DFT results

[r²SCAN] RhLaMgSi2(100) surface (#119), film thickness 8.2 Å: calculated band gap = 0.00 eV
[HISS+SOC] HgCd2O3(010) surface (#44), film thickness 5.4 Å: calculated band gap = 1.89 eV
[r²SCAN] Pb6STe5 (C2/m): calculated band gap = 1.02 eV
[r²SCAN] hcp Ba (P63/mmc), (0001) surface, 7.1 Å film: calculated band gap = 0.00 eV; vs experimental value: bulk Ba (Im-3m): band gap 0 eV (a metal, no gap)
[LDA] ordered In0.25Al0.75Sb(010) surface (#8), film thickness 4.4 Å: calculated band gap = 1.43 eV
[r²SCAN] NiNaO2(010) surface (#14), film thickness 7.5 Å: calculated band gap = 0.00 eV
[HISS] Bi2In3Ca (#15): calculated band gap = 0.00 eV
[HSEsol] WCu4Al3 (P4/mmm), (110) surface, 9.7 Å film: calculated band gap = 0.00 eV
[HSE06] PbRb2O3(110) surface (#62), film thickness 7.9 Å: calculated band gap = 3.17 eV
[LDA] NbNaK2Se4(100) surface (#121), film thickness 12.0 Å: calculated band gap = 1.56 eV
[HSEsol] Zn2CuRu(10-10) surface (#166), film thickness 7.7 Å: calculated band gap = 0.00 eV
[PBEsol] Sn2Ir2Ca (#129): calculated band gap = 0.00 eV
[r²SCAN] CuP4, slab model of the (010) surface, thickness: approx. 7 Å: calculated band gap = 0.00 eV
[r²SCAN] ordered PtGe0.5Sn0.5(100) surface (#59), film thickness 7.9 Å: calculated band gap = 0.00 eV
[HSE06] Hf2ScN3 (#164): calculated band gap = 0.00 eV
[HSE12] GeBi2Se4 (#166), two-dimensional (2D) nanosheet, 1L: calculated band gap = 1.45 eV
[BEEF-vdW] Ni2Ba3O6(101) surface (#139), film thickness 3.8 Å: calculated band gap = 0.00 eV
[PBEsol] Al2GaPAs2(001) surface (#71), film thickness 22.7 Å: calculated band gap = 0.00 eV
[mTASK] LiC2HO2 (#2): calculated band gap = 4.42 eV
[PBEsol+DMFT] FeMnYGe2 (#22): calculated band gap = 0.00 eV
[r²SCAN] NiFe2Mn(100) surface (#139), film thickness 6.9 Å: calculated band gap = 0.00 eV
[HSE06] Co5FeMn6(001) surface (#71), film thickness 5.9 Å: calculated band gap = 0.00 eV
[r2SCAN+D3(BJ)-ATM] Ag2AuGaF6 (C2/m), (010) surface, 8.5 Å film: calculated band gap = 2.07 eV
[HSE06] NiPt3Fe2(110) surface (#123), film thickness 3.8 Å: calculated band gap = 0.00 eV